How well do first-principles methods describe Ba2Yb(BO3)2Cl (P21/m)?

### Volume
| source | value | notes |
|---|---|---|
| r²SCAN | 15.72 Å³/atom | calculated |
| lab | 15.70 Å³/atom | diffraction |